Q: What does PBEsol+SOC give for potassium lanthanum sulfide (KLaS2) in R-3m, no. 166 (under uniaxial strain of -3% in the [1-100] direction)?
A: The theoretical Eg (direct) is 2.625 eV.

Q: What does HSE06 give for CaSc2ZrO6 in R3 (+2.4% shear strain between [11-20] and [0001])?
A: The theoretical Eg (direct) is 6.187 eV.

Q: What does HISS give for Pb3GeSe4 in P4/mmm, no. 123?
A: The theoretical Eg (direct) is 0.636 eV and the mh* (harmonic average over directions) is 0.110 m0.

Q: What does mBJ give for BaBi2O6 in P-31m?
A: The theoretical Eg (direct) is 2.743 eV.
As measured, it has a band gap of 2.6 eV (powder, 295 K, diffuse reflectance).

Task: estimate the HSE06+D3(BJ) result for 1T-HfS2 in P-3m1 (at 4.5 GPa).
Answer: theoretical Eg (direct) 2.510 eV

Task: estimate the r2SCAN result for RbGaSbH in P3m1, no. 156.
Answer: theoretical Eg (direct) 1.044 eV

Task: estimate the LDA result for ordered Sn0.5Si0.5O2 in Cmmm, no. 65 (shear strain of +3% between the [001] and [010] directions).
Answer: theoretical Eg (direct) 2.150 eV

Q: What does r2SCAN give for CdSnTeO6 in P312?
A: The theoretical Eg (direct) is 2.600 eV.

Q: What does r²SCAN+rVV10 give for 2H-SnS2 in P-3m1 (-0.8% biaxial strain in the (10-10) plane)?
A: The theoretical Eg (direct) is 2.224 eV.
When unstrained SnS2 (CdI2 type (C6), P-3m1) is measured, the smallest direct gap is 2.88 eV (direct transition, optical absorption).

Task: estimate the HSE06 result for the strontium titanium tin oxide Sr3Ti2SnO9 in P-3m1, no. 164 (under uniaxial strain of -3.6% in the [11-20] direction).
Answer: theoretical Eg (direct) 4.308 eV

Q: What does HSE06 give for Mg3STe2 in P-3m1, no. 164 (ε_biax = +2% in the (10-10) plane)?
A: The theoretical Eg (direct) is 1.764 eV, the strain energy is 6.346 meV/atom and the avg. in-plane stress (+ = tension) is 2.132 GPa.

Task: estimate the HSE06 result for GaB2Sb3 in P3m1, no. 156 (remark: doubtful).
Answer: theoretical Eg (direct) 0.460 eV